DFT results

Crystal; Space group; Case; Theory; Remark; Result; experiment
rhombohedral sulfur; R-3; -2.25% biaxial strain in the (11-20) plane; GW (G₀W₀@PBEsol); -; "calculated smallest valence-to-conduction band gap at the same k-point 3.768 eV; median energy of optical transitions 7.729 eV"; -
rhombohedral Pb₃SnZnTe₅; R3m; -; HSE06; doubtful: the gap is so narrow that the bands may be crossed or inverted; calculated smallest valence-to-conduction band gap at the same k-point 0.665 eV; -
ZrTiPt2Si2; R3m; -; OFR2; -; calculated smallest valence-to-conduction band gap at the same k-point 1.501 eV; -
monoclinic Cu₂I₄BrCl; Pm; -; HSE06; -; calculated smallest valence-to-conduction band gap at the same k-point 2.031 eV; -
monoclinic CsRbAg₆Te₄; C2/m; +0.8% uniaxial strain along [001]; mBEEF; -; calculated smallest valence-to-conduction band gap at the same k-point 2.633 eV; -
rhombohedral strontium plumbate (SrPbO₃); R-3c; on the lattice of SrTiO3; HSE06; -; calculated smallest valence-to-conduction band gap at the same k-point 2.664 eV; unstrained SrPbO3 (Pnma): band gap = 1.76 eV (optical)
orthorhombic MgCd₅Te₆; C222; -; RS-DDH; -; calculated smallest valence-to-conduction band gap at the same k-point 1.681 eV; -
monoclinic CaSeF₆; C2/m; -; HSE06; -; "calculated smallest valence-to-conduction band gap at the same k-point 6.007 eV; median energy of optical transitions 10.14 eV"; -
monoclinic La₇O₅F₁₁; C2; -; PBEsol; -; calculated smallest valence-to-conduction band gap at the same k-point 4.930 eV; -
orthorhombic In₂TeS; Ima2; -1.2% biaxial strain in the (001) plane; r²SCAN+rVV10; doubtful: the gap is so narrow that the bands may be crossed or inverted; calculated smallest valence-to-conduction band gap at the same k-point 0.096 eV; -
rhombohedral In₆GaP₇; R3; -; r²SCAN0; -; calculated smallest valence-to-conduction band gap at the same k-point 2.442 eV; -
C14H6Mn2O6; P-1; at 1.5 GPa; DD-r²SCANH; -; calculated smallest valence-to-conduction band gap at the same k-point 5.442 eV; -
cubic silver phosphate (Ag₃PO₄); P-43m; -; HSEsol; -; calculated smallest valence-to-conduction band gap at the same k-point 2.794 eV; -
triclinic ZnAs₂F₁₂; P-1; -; r²SCAN+D3(BJ); -; calculated smallest valence-to-conduction band gap at the same k-point 5.299 eV; -
triclinic Ge₃SbO₄F₃; P1; on the lattice of Ge3PO4F3; HSE06; -; calculated smallest valence-to-conduction band gap at the same k-point 3.529 eV; -
rhombohedral RbYIn₂Br₆; R3; on the lattice of RbYIn2Cl6; HSE06; -; "calculated smallest valence-to-conduction band gap at the same k-point 3.737 eV; orientationally averaged effective hole mass (harmonic average) 1.049 mₑ"; -
rhombohedral LaAlS₃; R-3c; -1.5% uniaxial strain along [1-100]; MN15; doubtful: the cells may differ in a second way, such as a distortion that only some of them made, so their differences needn't come from the stated change; calculated smallest valence-to-conduction band gap at the same k-point 4.081 eV; -
cubic Ti₆In₂O; Fm-3m; -; MS0; doubtful: the gap is so narrow that the bands may be crossed or inverted; calculated smallest valence-to-conduction band gap at the same k-point 0.168 eV; -
Pb2STe; P4/mmm; -; r2SCAN; -; calculated smallest valence-to-conduction band gap at the same k-point 0.295 eV; -
Zn2Si2P3Bi; C2; -; HSE06; -; "calculated smallest valence-to-conduction band gap at the same k-point 1.361 eV; orientationally averaged effective hole mass (harmonic average) 0.225 mₑ"; -
moganite (SiO2); C2/c; +4.5% shear strain between [010] and [001]; HSE06; -; calculated smallest valence-to-conduction band gap at the same k-point 7.968 eV; unstrained SiO2 (P42/mnm): optical gap = 8.75 eV (single crystal, 290 K, optical absorption threshold)
triclinic C₂F₆Hg₂O₆Se₂; P-1; at 1.5 GPa; HSE06+D3; -; "calculated smallest valence-to-conduction band gap at the same k-point 4.305 eV; orientationally averaged effective hole mass (harmonic average) 3.783 mₑ"; -
orthorhombic Ga₃AlP₃As; Pmm2; -; RS-DDH; -; calculated smallest valence-to-conduction band gap at the same k-point 2.120 eV; -
monoclinic Cd₅Hg₂STe₆; Cm; +2.4% biaxial strain in the (001) plane; HSE06; -; "calculated smallest valence-to-conduction band gap at the same k-point 0.898 eV; strain energy 5.964 meV per atom; mean biaxial stress (tension positive) 1.256 GPa"; -